{"compound": "β-N4Si3", "method": "r2SCAN", "enthalpy of formation [eV/atom]": -1.3, "measured": "formation enthalpy = -828 kJ/mol (powder, 298.15 K, fluorine combustion calorimetry)"}
{"compound": "CsN36Nb5Si18W4", "space_group": "#174", "method": "PBEsol", "enthalpy of formation [eV/atom]": -1.1}
{"compound": "Mg3MoO6", "space_group": "#146", "method": "r2SCAN", "enthalpy of formation [eV/atom]": -2.6}
{"compound": "InKMo3O8", "space_group": "#186", "method": "r2SCAN", "enthalpy of formation [eV/atom]": -1.9}